First-principles data

The (100) surface of LaIrSi3 [I4mm] (6.4 Å film) was studied in PBEsol+SOC, where its electron work function equals 4.05 eV. Within PBEsol, the (111) facet of NiAs2 [Fm-3m] (10.0 Å film) is found to have a mean nearest-neighbour distance of 2.474 angstrom, a slab thickness between the outermost nuclei of 8.130 angstrom and a smallest interatomic separation of 2.460 angstrom. GeSb2Se2Te2 [R3m] was studied in PBE (remark: doubtful: the gap is so narrow that the bands may be crossed or inverted), where its calculated min. direct gap equals 0.090 eV. A neutral Al-on-Sb antisite (site 6 of 6) in Ga3Al5Sb8 [Cm] (32-atom cell, from the pure elements) was studied in PBE (remark: doubtful), where its defect formation enthalpy ΔHf equals 1.59 eV. Within r2SCAN, the (101) surface of CuO [P42/mmc] (12.8 Å film) is found to have an electron work function of 5.42 eV. As measured, CuO (C2/c) has a work function of 5.34 eV (photoemission). Within r2SCAN, the point defect Zr_In in InGaScSb3 [I4mm] (1 in 5) is found to have a near-Fermi-level density of states (DOS, window half-width ≈ 0.4 eV) of 0.346 states/eV per atom. Mo2Re [Fmmm] was studied in PET-OMAD-S (machine-learned potential), where its volume per atom equals 15.1 Å³ per atom. The (001) facet of B20 FeSi (4.4 Å film) was studied in optB88-vdW (remark: doubtful), where its electron work function equals 4.89 eV. Within PBEsol, the point defect Pt_Pd in MnFePdSi [F-43m] (12.5% Pt) is found to have a near-Fermi-level density of states (DOS, window half-width ≈ 0.4 eV) of 0.484 states/eV per atom, a spin polarization around the Fermi energy of 42.57 %, a net magnetic moment of the simulation cell (spin only) of 39.59 μ_B and a largest on-site spin moment of 3.126 μ_B. Within r2SCAN, the (010) facet of ordered PbS0.6Se0.4 [Immm] (12.2 Å film) is found to have a surface energy of 0.18 J/m^2. Within PBEsol, the point defect Fe_Ni in tetragonal NiZn (6.25% Fe) is found to have a near-Fermi-level density of states (DOS, window half-width ≈ 0.4 eV) of 0.438 states/eV per atom, a spin polarization around the Fermi energy of -17.08 %, a net magnetic moment of the simulation cell (spin only) of 1.752 μ_B and a largest on-site spin moment of 2.056 μ_B. Within SevenNet-l3i5 (machine-learned potential), the point defect V_Sn^0 (site 1 of 3) in ordered Sn0.375Si0.125Ge0.5 [P3m1] (32-atom cell, from the pure elements) is found to have a defect formation enthalpy ΔHf of 1.40 eV. Within rev-vdW-DF2, Na5Cd2As3 [I4/mmm] is found to have a near-Fermi-level density of states (DOS, window half-width ≈ 0.4 eV) of 0.129 states/eV per atom. The point defect V_Si^0 (site 2 of 2) in ordered Ge0.25Si0.75O2 [C2] (24-atom cell, from the pure elements) was studied in PBEsol, where its defect formation enthalpy ΔHf equals 15.63 eV. The (101) facet of Bi2O2Se [I4/mmm] (11.2 Å film) was studied in PET-OMat-S (machine-learned potential), where its surface energy equals 0.37 J/m^2. Within PBEsol, a neutral Hf vacancy (site 2 of 2) in Hf3ZrO8 [P-42m] (24-atom cell) is found to have a net magnetic moment of the simulation cell (spin only) of 4 μ_B and a largest on-site spin moment of 0.550 μ_B. Within LDA, a 2D sheet of ordered CrCl1.5Br1.5 (remark: doubtful) is found to have a conduction-band effective mass of 2.87 mₑ. The (0001) surface of Ag [R-3m] (14.6 Å film) was studied in rev-vdW-DF2, where its calculated band-gap energy equals 0.00 eV. Experiment gives bulk Ag (phase not stated) a band gap of 0 eV (a metal, no gap). ordered Mg0.5Cd0.5F2 [Cmmm] was studied in PBEsol, where its calculated min. direct gap equals 4.311 eV. Within HSE06, ordered WS1.5Se0.5 [Cm] is found to have a calculated band-gap energy of 1.43 eV. Within r2SCAN, the (001) facet of Li2MnCoAs2 [P-4m2] (18.7 Å film) (remark: doubtful: it includes the strain energy of another functional's geometry) is found to have a surface energy of 0.44 J/m^2. Within PBEsol, BaNCSCl [P21/m] is found to have a formation enthalpy of -1.14 eV/atom. Within PBE, Cu2SO5 [C2/m] is found to have a unit-cell edge length a of 9.576 angstrom, a lattice parameter b of 6.489 angstrom, a c of 7.925 angstrom, a volumetric mass density of 3.905 g cm⁻³, a mean nearest-neighbour distance of 1.652 angstrom and a conventional unit cell angle β of 124.3 degrees. As measured, it has a = 9.37, b = 6.319, c = 7.639 Å (on the paper's own axes) and a density of 4.17 g/cm³ (dolerophanite). Within PET-OMat-S (machine-learned potential), HfCoNiSi2 [I-4m2] is found to have a formation enthalpy of -0.73 eV/atom.